DFT results

Task: estimate the LDA result for NbPt6Ga in P4/mmm.
Answer: theoretical bandgap energy 0.00 eV

Q: What does HLE16 give for Ga2SiSe in I-42d (shear strain of +4.5% between the [100] and [001] directions)?
A: The threshold energy for strong absorption (10 per micrometer) is 2.136 eV, the optical reflectance for 589 nm light is 35.90 %, the real refractive index (589 nm) is 3.941, the 589 nm extinction coefficient is 0.421, the real refractive index (193 nm) is 1.356 and the 193 nm extinction coefficient is 2.469.

Q: What does TASK give for MgBe3Se4 in P-43m (under biaxial strain of -1.5% in the (001) plane)?
A: The mh* (harmonic average over directions) is 0.513 m_0.

Q: What does GGA-PBEsol give for Pt3Al in Pm-3m (-1% biaxial strain in the (111) plane)?
A: The near-Fermi-level density of states (DOS, window half-width ≈ 0.2 eV) is 0.640 states/eV per atom, the average vF is 3.916 10⁵ m/s, the total energy per atom referenced to zero strain is 4.981 meV atom⁻¹ and the average in-plane normal stress (+ tensile, − compressive) is -5.068 GPa.

Task: estimate the GGA-PBEsol result for LaCrC2 in Amm2 (FM configuration).
Answer: cell parameter a 4.087 angstrom, unit cell dimension b 4.646 angstrom, length of lattice vector c 5.949 angstrom, ρ_calc 6.319 g/cm3 and mean NN distance 1.874 angstrom

Task: estimate the r²SCAN result for LiRu3C in Pm-3m.
Answer: volume 12.7 A^3/atom

Q: What does BLYP give for AuInGeSe2S2 in C2 (+0.8% uniaxial strain along [100])?
A: The theoretical smallest valence-to-conduction band gap at the same k-point is 0.776 eV.

Task: estimate the optB86b-vdW result for TaGe2 in Pnma.
Answer: near-Fermi-level density of states (DOS, window half-width ≈ 0.4 eV) 0.473 states/eV per atom

In experiments on unstrained CV2 (Pbcn), the volume is 10.99 Å³/atom (diffraction).
Task: estimate the PET-OMAD-S (machine-learned potential) result for CV2 in Pbcn (-1% uniaxial strain along [100]).
Answer: volume 10.6 A^3/atom

Task: estimate the GGA-PBEsol result for MoIrCuAl5 in P3m1.
Answer: enthalpy of formation -0.32 eV/atom

Q: What does r²SCAN+rVV10 give for RuCo2Ni2Si10 in R3m (at a pressure of 3 GPa)?
A: The near-Fermi-level density of states (DOS, window half-width ≈ 0.4 eV) is 0.249 states/eV per atom.

Task: estimate the WC result for Ti2ZrRuN4 in P-6m2 (constrained to the Ti2MoRuN4 lattice).
Answer: theoretical bandgap energy 0.00 eV

Q: What does GGA-PBEsol give for NbWMn2 in P4/mmm (P4/mmm atomic arrangement with 67% mixed pairs)?
A: The volume is 13.4 A^3/atom.

Q: What does HSE give for VAu2 in Cmcm?
A: The maximum atom-resolved spin moment is 2.420 μ_B.

Task: estimate the HSE result for Cd4Mn6TeS3Se6 in Pm (constrained to the Cd4Zn6TeS3Se6 lattice).
Answer: maximum atom-resolved spin moment 4.500 μ_B

Q: What does vdW-DF3-opt2 give for TaW5 in C2/m?
A: The volume is 16.1 A^3/atom.

Task: estimate the HSE result for SnReS2Se2 in Pm (at a pressure of 4 GPa).
Answer: theoretical bandgap energy 0.00 eV

Q: What does HSE give for BaMgCu2P2 in P-3m1 (remark: doubtful: it includes the strain energy of another functional's geometry)?
A: The enthalpy of formation is -0.70 eV/atom.

Q: What does HSE give for Mg4IrPtAl2 in P-6m2 (+2% biaxial (0001) strain at constant perpendicular cell length) (remark: doubtful)?
A: The total energy per atom referenced to zero strain is 11.62 meV atom⁻¹.

Q: What does LDA give for HgAsSb in P3m1 (under biaxial strain of +1% in the (0001) plane) (remark: doubtful: it relaxed to a cell whose proportions differ from the given one's by over 8%)?
A: The total energy per atom referenced to zero strain is 1.412 meV atom⁻¹ and the average in-plane normal stress (+ tensile, − compressive) is 0.898 GPa.

Q: What does r²SCAN+rVV10 give for IrCo2Cu2Al in Imm2?
A: The spin polarization near the Fermi level is -53.22 % and the maximum atom-resolved spin moment is 1.931 μ_B.

Q: What does PET-OMAD-S (machine-learned potential) give for HfPd4Al3 in R-3m (under biaxial strain of -3% in the (0001) plane)?
A: The volume is 14.9 A^3/atom.

Task: estimate the PBEsol+D3(BJ) result for CsInSnF6 in P312 (remark: doubtful: it relaxed to a cell whose proportions differ from the given one's by over 8%).
Answer: theoretical smallest valence-to-conduction band gap at the same k-point 2.868 eV

Q: What does r²SCAN give for NbMoCr3C2 in Cm (-1% uniaxial strain parallel to [001])?
A: The maximum distance from Cr to its first-shell neighbors is 2.361 angstrom and the average Poisson strain is 0.354 %.